Calculated properties

Task: estimate the r²SCAN result for Pd3Cu2Au3 in Immm, No. 71.
Answer: bare conduction-electron plasma energy E_p 5.55 eV, minimum Drude plasma frequency over polarization directions 4.96 eV, negative of the ratio of the real to the imaginary part of the permittivity at 633 nm 0.49, solar absorptivity of the opaque material 34 %, luminous transmittance of a 10 nm thick film 29 % and width of the hyperbolic frequency range 0.00 eV

Task: estimate the r²SCAN result for alpha-Ta2C in P-3m1.
Answer: bare conduction-electron plasma energy E_p 3.85 eV, minimum Drude plasma frequency over polarization directions 3.72 eV, lowest bulk plasmon energy 22.66 eV, solar absorptivity of the opaque material 46 %, luminous transmittance of a 10 nm thick film 24 % and width of the hyperbolic frequency range 0.00 eV

Task: estimate the r²SCAN result for Ca2Rh3AlSi4 in P-4m2, No. 115.
Answer: bare conduction-electron plasma energy E_p 4.64 eV, minimum Drude plasma frequency over polarization directions 2.68 eV, lowest bulk plasmon energy 17.12 eV, negative of the ratio of the real to the imaginary part of the permittivity at 633 nm 0.95, solar absorptivity of the opaque material 35 % and luminous transmittance of a 10 nm thick film 43 %

Task: estimate the r²SCAN result for Fe4NiGe2 in R-3m, No. 166.
Answer: bare conduction-electron plasma energy E_p 5.72 eV, minimum Drude plasma frequency over polarization directions 4.95 eV, lowest bulk plasmon energy 19.19 eV, negative of the ratio of the real to the imaginary part of the permittivity at 633 nm 0.10, solar absorptivity of the opaque material 40 % and luminous transmittance of a 10 nm thick film 25 %

Q: What does r²SCAN give for Ca2PdAg3 in Cm, No. 8?
A: The bare conduction-electron plasma energy E_p is 4.65 eV, the minimum Drude plasma frequency over polarization directions is 4.18 eV, the lowest bulk plasmon energy is 7.97 eV, the negative of the ratio of the real to the imaginary part of the permittivity at 633 nm is 0.75, the solar absorptivity of the opaque material is 36 % and the luminous transmittance of a 10 nm thick film is 38 %.

Q: What does r²SCAN give for ZrCuIn2 in P4/mmm, No. 123?
A: The bare conduction-electron plasma energy E_p is 4.58 eV, the minimum Drude plasma frequency over polarization directions is 4.46 eV, the lowest bulk plasmon energy is 13.37 eV, the solar absorptivity of the opaque material is 49 %, the luminous transmittance of a 10 nm thick film is 21 % and the width of the hyperbolic frequency range is 0.00 eV.

Task: estimate the r²SCAN result for PdPt2Ga2 in R-3m, No. 166.
Answer: bare conduction-electron plasma energy E_p 6.12 eV, minimum Drude plasma frequency over polarization directions 4.73 eV, lowest bulk plasmon energy 12.88 eV, negative of the ratio of the real to the imaginary part of the permittivity at 633 nm 0.55, solar absorptivity of the opaque material 38 % and luminous transmittance of a 10 nm thick film 35 %

Q: What does r²SCAN give for LaNiPdGa2 in P4/nmm?
A: The bare conduction-electron plasma energy E_p is 4.04 eV, the minimum Drude plasma frequency over polarization directions is 2.82 eV, the lowest bulk plasmon energy is 12.85 eV, the negative of the ratio of the real to the imaginary part of the permittivity at 633 nm is 0.38, the solar absorptivity of the opaque material is 37 % and the luminous transmittance of a 10 nm thick film is 32 %.

Q: What does r²SCAN give for Sc6Ag2CO in Fm-3m?
A: The bare conduction-electron plasma energy E_p is 2.20 eV, the lowest bulk plasmon energy is 5.21 eV, the solar absorptivity of the opaque material is 55 %, the luminous transmittance of a 10 nm thick film is 30 % and the mean interband ε″ (800–2500 nm) is 16.

When IrTe2 (P-3m1) is measured, the plasma energy is 4.84 eV (roughly, in the basal plane, at 300 K, by optical reflectance, on a single crystal).
Task: estimate the r2SCAN+rVV10 result for IrTe2 in C2, No. 5.
Answer: bare conduction-electron plasma energy E_p 2.98 eV, minimum Drude plasma frequency over polarization directions 1.27 eV, lowest bulk plasmon energy 19.80 eV, solar absorptivity of the opaque material 49 %, luminous transmittance of a 10 nm thick film 25 % and width of the hyperbolic frequency range 0.00 eV

Task: estimate the r²SCAN result for CaRhZnSi2 in I-4m2, No. 119.
Answer: bare conduction-electron plasma energy E_p 4.73 eV, minimum Drude plasma frequency over polarization directions 4.61 eV, lowest bulk plasmon energy 16.12 eV, negative of the ratio of the real to the imaginary part of the permittivity at 633 nm 0.26, solar absorptivity of the opaque material 43 % and luminous transmittance of a 10 nm thick film 44 %

Task: estimate the r²SCAN result for La2NiAu in Pmn21.
Answer: bare conduction-electron plasma energy E_p 3.28 eV, minimum Drude plasma frequency over polarization directions 2.83 eV, lowest bulk plasmon energy 11.35 eV, negative of the ratio of the real to the imaginary part of the permittivity at 633 nm 0.34, solar absorptivity of the opaque material 39 % and luminous transmittance of a 10 nm thick film 27 %

Task: estimate the r²SCAN result for Sc4NiIrCu2 in R-3m, No. 166.
Answer: bare conduction-electron plasma energy E_p 4.69 eV, minimum Drude plasma frequency over polarization directions 4.61 eV, lowest bulk plasmon energy 13.39 eV, negative of the ratio of the real to the imaginary part of the permittivity at 633 nm 0.05, solar absorptivity of the opaque material 42 % and luminous transmittance of a 10 nm thick film 39 %

Q: What does r²SCAN give for BaPd2InSn in P4/nmm, No. 129?
A: The bare conduction-electron plasma energy E_p is 4.33 eV, the minimum Drude plasma frequency over polarization directions is 3.53 eV, the lowest bulk plasmon energy is 10.67 eV, the negative of the ratio of the real to the imaginary part of the permittivity at 633 nm is 0.72, the solar absorptivity of the opaque material is 35 % and the luminous transmittance of a 10 nm thick film is 45 %.

Task: estimate the r²SCAN result for Pd3Si in I-4, No. 82.
Answer: bare conduction-electron plasma energy E_p 3.71 eV, minimum Drude plasma frequency over polarization directions 3.58 eV, negative of the ratio of the real to the imaginary part of the permittivity at 633 nm 0.33, solar absorptivity of the opaque material 39 %, luminous transmittance of a 10 nm thick film 29 % and width of the hyperbolic frequency range 0.00 eV

Task: estimate the r2SCAN+rVV10 result for CaHfSb in P4/nmm, No. 129.
Answer: bare conduction-electron plasma energy E_p 2.87 eV, minimum Drude plasma frequency over polarization directions 0.85 eV, lowest bulk plasmon energy 14.85 eV, interband transition threshold 0.55 eV, solar absorptivity of the opaque material 57 % and luminous transmittance of a 10 nm thick film 45 %

Q: What does r²SCAN give for NiPdZn2 in P4/mmm, No. 123?
A: The bare conduction-electron plasma energy E_p is 6.65 eV, the minimum Drude plasma frequency over polarization directions is 5.63 eV, the lowest bulk plasmon energy is 11.50 eV, the negative of the ratio of the real to the imaginary part of the permittivity at 633 nm is 0.46, the solar absorptivity of the opaque material is 35 % and the luminous transmittance of a 10 nm thick film is 30 %.

Q: What does r²SCAN give for MgPt6Al5 in C2/m?
A: The bare conduction-electron plasma energy E_p is 6.71 eV, the minimum Drude plasma frequency over polarization directions is 5.22 eV, the lowest bulk plasmon energy is 19.62 eV, the negative of the ratio of the real to the imaginary part of the permittivity at 633 nm is 0.58, the solar absorptivity of the opaque material is 32 % and the luminous transmittance of a 10 nm thick film is 34 %.

Q: What does r²SCAN give for SrPd6Al12 in R-3m, No. 166?
A: The bare conduction-electron plasma energy E_p is 2.17 eV, the minimum Drude plasma frequency over polarization directions is 2.05 eV, the lowest bulk plasmon energy is 16.34 eV, the solar absorptivity of the opaque material is 39 %, the luminous transmittance of a 10 nm thick film is 15 % and the width of the hyperbolic frequency range is 0.00 eV.

Q: What does r²SCAN give for Ru2SnGe in P4/mmm?
A: The bare conduction-electron plasma energy E_p is 5.00 eV, the minimum Drude plasma frequency over polarization directions is 4.67 eV, the lowest bulk plasmon energy is 19.87 eV, the solar absorptivity of the opaque material is 43 %, the luminous transmittance of a 10 nm thick film is 20 % and the width of the hyperbolic frequency range is 0.00 eV.

Q: What does r²SCAN give for MoAl6 in Cmcm, No. 63?
A: The bare conduction-electron plasma energy E_p is 3.33 eV, the minimum Drude plasma frequency over polarization directions is 3.01 eV, the lowest bulk plasmon energy is 17.39 eV, the solar absorptivity of the opaque material is 46 %, the luminous transmittance of a 10 nm thick film is 15 % and the width of the hyperbolic frequency range is 0.00 eV.

Task: estimate the r²SCAN result for CuAu4Ge in C2/m, No. 12.
Answer: bare conduction-electron plasma energy E_p 6.11 eV, minimum Drude plasma frequency over polarization directions 4.47 eV, negative of the ratio of the real to the imaginary part of the permittivity at 633 nm 0.59, solar absorptivity of the opaque material 31 %, luminous transmittance of a 10 nm thick film 23 % and width of the hyperbolic frequency range 0.00 eV

Q: What does r²SCAN give for ScNbSi2 in P2/c, No. 13?
A: The bare conduction-electron plasma energy E_p is 2.59 eV, the minimum Drude plasma frequency over polarization directions is 2.35 eV, the lowest bulk plasmon energy is 18.29 eV, the solar absorptivity of the opaque material is 46 %, the luminous transmittance of a 10 nm thick film is 24 % and the width of the hyperbolic frequency range is 0.00 eV.

Task: estimate the r²SCAN result for Ni3Zn in Cmmm, No. 65.
Answer: bare conduction-electron plasma energy E_p 5.86 eV, minimum Drude plasma frequency over polarization directions 5.17 eV, negative of the ratio of the real to the imaginary part of the permittivity at 633 nm 0.56, solar absorptivity of the opaque material 31 %, luminous transmittance of a 10 nm thick film 24 % and width of the hyperbolic frequency range 0.00 eV

Task: estimate the r²SCAN result for Mg2Hf3Zr2 in Cmmm, No. 65.
Answer: bare conduction-electron plasma energy E_p 3.55 eV, minimum Drude plasma frequency over polarization directions 2.67 eV, lowest bulk plasmon energy 14.48 eV, negative of the ratio of the real to the imaginary part of the permittivity at 633 nm 0.40, solar absorptivity of the opaque material 35 % and luminous transmittance of a 10 nm thick film 23 %

Q: What does r2SCAN+rVV10 give for Ca3Pd4Bi8 in Pbam, No. 55?
A: The bare conduction-electron plasma energy E_p is 3.33 eV, the minimum Drude plasma frequency over polarization directions is 2.49 eV, the lowest bulk plasmon energy is 13.80 eV, the negative of the ratio of the real to the imaginary part of the permittivity at 633 nm is 0.40, the solar absorptivity of the opaque material is 38 % and the luminous transmittance of a 10 nm thick film is 28 %.

Task: estimate the r²SCAN result for Sc4Sb2AsS in P2/m, No. 10.
Answer: bare conduction-electron plasma energy E_p 3.54 eV, minimum Drude plasma frequency over polarization directions 3.28 eV, lowest bulk plasmon energy 16.84 eV, solar absorptivity of the opaque material 59 %, luminous transmittance of a 10 nm thick film 36 % and width of the hyperbolic frequency range 0.00 eV

Q: What does r²SCAN give for Ru2Rh2Pt in P-3m1, No. 164?
A: The bare conduction-electron plasma energy E_p is 7.11 eV, the minimum Drude plasma frequency over polarization directions is 4.98 eV, the negative of the ratio of the real to the imaginary part of the permittivity at 633 nm is 0.58, the solar absorptivity of the opaque material is 22 %, the luminous transmittance of a 10 nm thick film is 8 % and the width of the hyperbolic frequency range is 0.00 eV.

Task: estimate the r²SCAN result for ScRu2RhC in P4/mmm, No. 123.
Answer: bare conduction-electron plasma energy E_p 4.27 eV, minimum Drude plasma frequency over polarization directions 3.62 eV, lowest bulk plasmon energy 11.82 eV, solar absorptivity of the opaque material 48 %, luminous transmittance of a 10 nm thick film 19 % and width of the hyperbolic frequency range 0.00 eV

Task: estimate the r²SCAN result for YZr2InN in P4/mmm.
Answer: bare conduction-electron plasma energy E_p 3.52 eV, minimum Drude plasma frequency over polarization directions 3.34 eV, lowest bulk plasmon energy 8.89 eV, solar absorptivity of the opaque material 48 %, luminous transmittance of a 10 nm thick film 18 % and width of the hyperbolic frequency range 0.00 eV

Q: What does r²SCAN give for Y3SeO7 in C222_1, No. 20?
A: The bare conduction-electron plasma energy E_p is 1.42 eV, the minimum Drude plasma frequency over polarization directions is 0.66 eV, the lowest bulk plasmon energy is 1.02 eV, the interband transition threshold is 3.04 eV, the transparency window width above the plasmon energy is 2.02 eV and the solar absorptivity of the opaque material is 84 %.

Q: What does r²SCAN give for GdFeCoSi2 in I-4m2, No. 119?
A: The bare conduction-electron plasma energy E_p is 3.87 eV, the minimum Drude plasma frequency over polarization directions is 3.58 eV, the lowest bulk plasmon energy is 17.03 eV, the solar absorptivity of the opaque material is 51 %, the luminous transmittance of a 10 nm thick film is 36 % and the width of the hyperbolic frequency range is 0.00 eV.